First-principles data

We ran HSE06 on GaLaSe2 (#31) and found that its lowest optical phonon at the zone centre (negative if imaginary) is 50.62 cm⁻¹. When La2Cu2I (P-6m2) (on the lattice of La2Ni2I) is calculated with PBEsol, the density of states within about 0.2 eV of the Fermi level is 0.786 states/eV per atom, the Drude plasma energy (mean over directions) is 2.876 eV, the Drude plasma energy (in the basal plane) is 3.247 eV, the resistivity times mean free path, ρλ (mean over directions) is 20.19 10⁻¹⁶ Ω m² and the resistivity times mean free path, ρλ (in the basal plane) is 16.08 10⁻¹⁶ Ω m². When K2SeI4 (#139) is calculated with optB88-vdW, the formation energy is -1.16 eV/atom. When CuLiSe (#187) is calculated with HSE06, the formation energy is -0.71 eV/atom. We ran PBEsol+D3 on Zn2MgO3 (#119) ((110) in-plane biaxial strain of -2.25%) and found that its volume is 11.6 Å³/atom. We ran PBEsol on IrLa2Ca (#160) (at 4 gigapascals) and found that its lowest optical phonon at the zone centre (negative if imaginary) is 68.54 cm⁻¹. We ran HISS on Cu4SrBa3Sb4 (#12) and found that its energy of mixing from BaCuSb and SrCuSb in the P63/mmc structure is 4.493 meV/atom. When HgZnBe2S4 (#111) ((001) in-plane biaxial strain of +1%) is calculated with r2SCAN, the lowest optical phonon at the zone centre (negative if imaginary) is 66.36 cm⁻¹, the mean electronic relative permittivity is 5.885, the long-wavelength refractive index (mean over directions) is 2.426 and the birefringence (extraordinary less ordinary index) is 0.046. We ran r²SCAN+rVV10 on LiBa2NbO6 (Fm-3m) (remark: doubtful: a missing or small moment may come from starting with too little spin, or none) and found that its density of states within about 0.2 eV of the Fermi level is 1.226 states/eV per atom. We ran PBE0 on LuKO2 (#194) and found that its volume is 15.4 Å³/atom. When Ir2TiSc (#65) is calculated with rev-vdW-DF2, the formation energy is -0.91 eV/atom. When Ga2SiTe (I-42d) is calculated with PET-OMAD-S+D3(BJ) (machine-learned potential), the lowest optical phonon at the zone centre (negative if imaginary) is 58.66 cm⁻¹, the mean lattice thermal conductivity at 300 K is 9.162 W/(m K), the lattice thermal conductivity across the c axis at 300 K is 9.486 W/(m K), the lattice thermal conductivity along the c axis at 300 K is 8.516 W/(m K) and the mean lattice thermal conductivity at 300 K with a single isotope of each element is 9.441 W/(m K). We ran PBEsol on Ga2InSc3N6 (#47) (using the Sc3InAl2N6 cell parameters) and found that its calculated band gap is 0.24 eV. We ran PET-OMat-S (machine-learned potential) on IrV6Ge (#200) and found that its shear modulus (Hill average) is 99.59 GPa, its Young's modulus (Hill average) is 256.5 GPa, its elastic constant C11 is 381.3 GPa, its elastic constant C12 is 111.5 GPa, its elastic constant C44 is 81.14 GPa and its Poisson's ratio (Hill average) is 0.288. We ran TASK on Ga3AlN4 (I-42m) (-4.5% uniaxial strain along [001], other dimensions held) and found that its calculated smallest direct gap is 3.722 eV. In the lab, Ga3AlN4 (alloy, P63mc) shows a band gap of 3.95 eV (film, 106 nm, 300 K, spectroscopic ellipsometry). We ran MACE-MPA-0 (machine-learned potential) on Zn4Se3Te (#8) and found that its volume is 25.2 Å³/atom.